First-principles data

HSE06 run on intermetallic BaSrPt2Ni2 (Imm2, No. 44) finished: calculated energy band gap = 0.0 eV
evGW@r²SCAN run on Cd2 Mg1 S2 Te1 (P3m1, No. 156) finished: calculated energy band gap = 1.4 eV
LDA+SOC run on fluorite-type strontium dichloride, +2.4% biaxial strain in (111), no Poisson relaxation finished: calculated energy band gap = 4.7 eV [observed: unstrained SrCl2 (Fm-3m): band gap = 7.5 eV (Cl K and L2)]
evGW0@r²SCAN run on PtSe2O8 (C2/m) finished: calculated energy band gap = 4.9 eV
PBE0-1/3 run on Sr2BeN2 (strontium beryllium nitride) (I4/mmm, No. 139), using the Ca2BeN2 cell parameters finished: calculated energy band gap = 3.4 eV
LDA run on Ti3Ni2PdGe3 (Amm2) finished: calculated energy band gap = 0.0 eV
r²SCAN+rVV10 run on intermetallic BaCu2In (R-3m, No. 166), using the BaPt2In cell parameters finished: calculated energy band gap = 0.0 eV
M05-2X run on Sc3BiSeTe5 (Cm), +2% biaxial strain in the (100) plane finished: calculated energy band gap = 3.5 eV
HSE06 run on Na2BiH (sodium bismuth hydride) (I4mm, No. 107) finished: calculated energy band gap = 1.0 eV
HSE12s run on 8H-carborundum (P6_3mc, No. 186), -0.5% (0001) biaxial strain finished: calculated energy band gap = 2.6 eV [observed: unstrained SiC (8H, P63mc): band gap = 2.86 eV (indirect, exciton gap)]
GW (G0W0@HSE06) run on Al1 Si1 Te3 (C2/m, No. 12), +1.5% (001) biaxial strain finished: calculated energy band gap = 1.9 eV
DD-PBE0 run on ordered BCl1.5I1.5 (P-6, No. 174), at a pressure of 0.5 GPa finished: calculated energy band gap = 5.0 eV
HISS+SOC run on intermetallic ScAu2Sn (P4/mmm, No. 123) finished: calculated energy band gap = 0.0 eV
evGW@r²SCAN run on ZrAs2O6F2 (P-3m1), at 4 GPa finished: calculated energy band gap = 7.4 eV
HSE06+D3(BJ) run on Hf2TiS2Se4 (P3m1), -4.5% biaxial strain in the (0001) plane, other dimensions held finished: calculated energy band gap = 0.0 eV
HSE06 run on intermetallic PtRh3 (P4/mmm, No. 123) finished: calculated energy band gap = 0.0 eV